DFT results

Calculations on rhombohedral Cd3Mn2O5 in R-3m with r²SCAN+U yield an atomic volume of 12 Å³ per atom.
Calculations on rhombohedral Hf2CO in R-3m with r²SCAN yield a formation energy per atom of -1.9 eV atom⁻¹.
With GGA-PBE, we obtain for trigonal Mn2O3(TeO3) in P31m a net magnetic moment μ of 0.0 μ_B/atom.
With HSE06, we obtain for RbAuS2 in P4/mbm a computed energy band gap of 2.2 eV.
Calculations on cubic Rb2ThUO6 in Fm-3m with r²SCAN yield a net magnetic moment μ of 0.0 μ_B/atom.
With r²SCAN+D4, we obtain for β-diarsenic tritelluride in R-3m a mass density of 6.21 g/cm^3 and a decomposition energy (negative if stable) of 17 meV/atom. When As2Te3 (monoclinic, C2/m) is measured, the density is 6 g/cm³ (single crystal, 293 K).
With r²SCAN, we obtain for tetragonal Sr2MnReO6 in I4/mmm a formation energy per atom of -2.5 eV atom⁻¹.
Calculations on Sr2AsI2 in C2/m with HSE06 yield a computed energy band gap of 1.6 eV.
Calculations on triclinic Rb3Na2Gd5O10 in P-1 with r²SCAN yield a mass density of 6.19 g/cm^3.
Calculations on rhombohedral KCuTi2Se4 in R-3m with r²SCAN yield a highest magnetic moment on any atom of 0.84 μB, a magnetization of 0.00 T, a magnitude of the spin polarization at the Fermi level of 0.0 % and an energy of the lowest non-ferromagnetic order relative to the ferromagnetic state of 0.0 meV per magnetic atom.
With r²SCAN+rVV10, we obtain for trigonal Rb2AgRhBr6 in P-3m1 a formation energy per atom of -1.1 eV atom⁻¹.
Calculations on monoclinic RbC8I in Pm with rev-vdW-DF2 yield an atomic volume of 16 Å³ per atom.
Calculations on cubic NbOsSb in F-43m with r²SCAN yield an atomic volume of 20 Å³ per atom.
Calculations on tetragonal LaPtGe in I41md with r²SCAN yield a ρ(300 K) for 8 nm × 8 nm wire from r2SCAN of 133.9 μΩ cm.
With vdW-DF3-opt2, we obtain for rhombohedral CsNaO in R-3m an exfoliation energy of 10.3 meV/Å².
With r²SCAN, we obtain for orthorhombic La4Mg2PdAl3 in Immm a formation energy per atom of -0.4 eV atom⁻¹.
Calculations on hexagonal PH3F2 in P63/mmc with r²SCAN+D4 yield an atomic volume of 11 Å³ per atom.
Calculations on tetragonal NpOSe in P4/nmm with r²SCAN yield an atomic volume of 18 Å³ per atom. In the lab, it shows a volume of 17.31 Å³/atom (100 K, diffraction).
Calculations on rhombohedral Cs2NaBiO3 in R3m with HSEsol yield an atomic volume of 28 Å³ per atom.
With HSEsol, we obtain for InAl2AsP2 in Cmc21 an atomic volume of 22 Å³ per atom.
Calculations on trigonal Zn3MnO4 in P3m1 with HSE06+D3 yield a computed energy band gap of 1.6 eV.
With r²SCANh, we obtain for tetragonal CsScTe2 in I-42d an atomic volume of 46 Å³ per atom.
Calculations on triclinic Ba3P14 in P1 with r²SCAN+rVV10 yield an atomic volume of 27 Å³ per atom. In experiments on Ba3P14 (P21/c), the volume is 24.94 Å³/atom (diffraction).
Calculations on monoclinic MoSeCl3 in C2/c with r²SCAN+rVV10 yield an atomic volume of 24 Å³ per atom. Measurements on MoSeCl3 (C2/c) find a volume of 24.53 Å³/atom (293 K, diffraction).
With HSE06, we obtain for rhombohedral Lu2PtHgSn2 in R3m a net magnetic moment μ of 0.0 μ_B/atom.
With r²SCAN, we obtain for V5O3 in I4/mmm an atomic volume of 11 Å³ per atom.
Calculations on monoclinic tantalum oxide triiodide (TaOI3) in C2/m with r²SCAN yield a clamped-ion permittivity ε∞ computed with the r2SCAN functional of 5.84.
Calculations on hexagonal NiPtGe in P-62m with r²SCAN yield an atomic volume of 14 Å³ per atom.
With HSE06, we obtain for perovskite CaCrO3 a computed minimum direct band gap of 2.34 eV.
With r²SCAN+D4, we obtain for monoclinic GeHCl3 in P21/c a lattice energy (E_latt) of 41.2 kJ mol⁻¹.
Calculations on CsNdMgTe3 in Cmcm with GGA-PBE yield a formation energy per atom of -1.3 eV atom⁻¹.
With r²SCAN+rVV10, we obtain for MgFe2O4 in Cmcm a formation energy per atom of -2.0 eV atom⁻¹. Measurements on MgFe2O4 (magnesioferrite, Fd-3m) find a formation enthalpy of -1440 kJ/mol (298 K).